At the r2SCAN+rVV10 level, copper(II) selenite (CuSeO3) (space group P21/c) shows a shortest Se–O distance of 1.69 Å and a shortest Cu–O distance of 1.90 Å. According to hybrid DFT (HSE06), the Si 2p3/2 core level of Ba2CuSi2O7 (space group P-421m) has a binding energy with respect to the top of the valence band of 98.39 eV. According to PBEsol+SOC, aurostibite (gold diantimonide) has a ΔSC of 0.046 meV, a London penetration length of 51 nm, a SC coherence length (ξ) of 2300 nm, a γ (with electron-phonon mass enhancement) of 4.0 mJ/(K² mol of formula units), a sum of the spin-up and spin-down DOS at the Fermi energy of 0.39 per eV per atom and a Drude plasma frequency of 4.7 eV. At the r2SCAN+rVV10 level, MoMnSe4 (space group P-6m2) (T/K = 300) shows a phonon thermal conductivity along the a axis of 41 W/(m·K), a lattice thermal conductivity along [010] of 41 W/(m·K) and a κph ∥ c of 2.3 W/(m·K). At the r2SCAN+SOC level, positive charge carriers (holes) in silver indium ditelluride (AgInTe2) (space group I-42d) (remark: The undoped crystal's own electrons and holes change the coefficient by 10 μV/K or more up to 10¹⁸ per cm³ at 600 K and up to 10¹⁹ at 900 K, and the second set's often at heavier doping and lower temperature too. Those values, of which some even have their sign reversed, hang on the gap, and on giving electrons and holes the same relaxation time. r2SCAN usually makes a gap too narrow. HSE06 gives these bands a gap of 0.79 eV) shows a thermopower S with 1e+18 carriers/cm³ at 900 K of -62 μV K⁻¹, a thermopower S with 1e+19 carriers/cm³ at 900 K of 359 μV K⁻¹, a thermopower S with 1e+20 carriers/cm³ at 900 K of 226 μV K⁻¹ and a thermopower S with 1e+21 carriers/cm³ at 900 K of 90 μV K⁻¹. According to DFT (r2SCAN), Ag2La (space group Imma) has a phonon cutoff energy of 19 meV. Measurements on AlPO4 (P3221) find an electronic permittivity of 2.35 (along c, optical value quoted from Weber's handbook). Measurements on AlPO4 (cristobalite type) find a refractive index of 1.465 (at 589 nm). At the DFT (r2SCAN) level, aluminum orthophosphate (AlPO4) (space group P21) shows an electronic contribution to the dielectric constant of 2.09, a phonon contribution to the static permittivity of 1.70, a refractive index n of 1.45, a birefringence Δn of 0.003, a below-gap reflectance of 0.033 and an electronic contribution to the polarizability of 5.88 Å³ per formula unit. According to r2SCAN+SOC, Bi2SeS2 (space group R-3m) (remark: The undoped crystal's own electrons and holes change the coefficient by 10 μV/K or more up to 10¹⁹ per cm³ at 600 K and up to 10²⁰ at 900 K, and the second set's often at heavier doping and lower temperature too. Those values, of which some even have their sign reversed, hang on the gap, and on giving electrons and holes the same relaxation time. r2SCAN usually makes a gap too narrow. HSE06 gives these bands a gap of 0.62 eV) has a thermopower S (undoped, a direction, 300 K) of -429 μV K⁻¹, a thermopower S (undoped, a direction, 600 K) of -228 μV K⁻¹, a thermopower S (undoped, a direction, 900 K) of -156 μV K⁻¹, an intrinsic Seebeck coefficient along the c axis at 300 K of 204 μV K⁻¹, an intrinsic Seebeck coefficient along the c axis at 600 K of 357 μV K⁻¹ and an intrinsic Seebeck coefficient along the c axis at 900 K of 399 μV K⁻¹.